{"formula": "LiCuO", "sg": "Cmme", "xc": "GGA-PBE", "orientationally averaged effective hole mass (harmonic average) [m_e]": 0.855, "shear modulus (VRH average) [GPa]": 9.97, "VRH Young's modulus [GPa]": 28.45, "polycrystalline Poisson's ratio ν (Hill average)": 0.426, "polycrystalline longitudinal sound velocity [km s⁻¹]": 4.552, "polycrystalline shear wave velocity [km s⁻¹]": 1.629}
{"formula": "HfGeSiO6", "sg": "P2, No. 3", "xc": "r²SCAN", "remark": "doubtful", "orientationally averaged effective hole mass (harmonic average) [m_e]": 2.587}
{"formula": "Nb2Hf3N5", "sg": "R-3m, No. 166", "case": "P = 3 GPa", "xc": "r²SCAN", "lattice parameter along the a axis [angstrom]": 3.147, "cell parameter along the c axis [angstrom]": 38.73, "volumetric mass density [g/cm3]": 11.87, "average distance from each atom to its closest neighbor [angstrom]": 2.222, "shortest bond length from N to its first coordination sphere [angstrom]": 2.202, "longest N bond length in the first coordination shell [angstrom]": 2.247}
{"formula": "YSc4N5", "sg": "R-3m, No. 166", "xc": "PET-OMAD-S (machine-learned potential)", "remark": "without LO-TO splitting", "highest phonon wavenumber at q = 0 (without LO–TO splitting) [cm⁻¹]": 644}
{"formula": "hexagonal tungsten mononitride", "sg": "P-6m2, No. 187", "xc": "CHGNet 0.3.0 (machine-learned potential)", "cell volume per atom [Å3/atom]": 10, "experiment": "volume = 10.23 Å³/atom (diffraction)"}
{"formula": "monoclinic sodium carbonate", "case": "+0.75% (001) biaxial strain", "xc": "r²SCAN", "me* [m_e]": 0.61}
{"formula": "MgCdGeSiO6", "sg": "R3", "case": "+3% biaxial strain in the (0001) plane", "xc": "mBJ", "calculated Eg^dir [eV]": 4.692}
{"formula": "AlFeBi2O6", "sg": "R3, No. 146", "case": "+2% (0001) biaxial strain", "xc": "PBEsol0", "remark": "not the ground state", "maximum local spin moment [μB]": 4.193}
{"formula": "CsLiZnF4", "sg": "P4/mmm", "case": "at 8 GPa", "xc": "r²SCAN", "me* [m_e]": 0.57}
{"formula": "Ga2In2P3As", "sg": "R3m, No. 160", "case": "uniaxial [0001] strain of +2%", "xc": "r²SCAN", "cell volume per atom [Å3/atom]": 24}
{"formula": "rutile tin dioxide", "sg": "P42/mnm, No. 136", "xc": "optB88-vdW", "cell volume per atom [Å3/atom]": 13, "experiment": "volume = 11.91 Å³/atom (diffraction)"}
{"formula": "MoO3", "sg": "Pna21", "case": "+0.75% shear strain between [001] and [010]", "xc": "LDA", "E_strain [meV/atom]": 0.189, "shear stress [GPa]": 0.449}
{"formula": "Al2ScLuO6", "sg": "I-42m, No. 121", "xc": "SevenNet-l3i5+D3(BJ) (machine-learned potential)", "lowest zone-centre optic mode frequency (negative when imaginary) [cm⁻¹]": -252.9}
{"formula": "Ga4In3P7", "sg": "R3m, No. 160", "case": "-1.5% (0001) biaxial strain", "xc": "GFN1-xTB (tight binding)", "E_strain [meV/atom]": 4.733, "mean in-plane stress σ∥ (positive = tensile) [GPa]": -2.162}
{"formula": "Ni2Ge (dinickel germanide)", "sg": "P63/mmc, No. 194", "case": "P = 9 GPa", "xc": "GGA-PBEsol", "density of states within about 0.2 eV of the Fermi energy [states/eV per atom]": 0.567}
{"formula": "Ge2CO6", "sg": "C222, No. 21", "case": "constrained to the Si2CO6 lattice", "xc": "mBJ", "me* [m_e]": 0.60}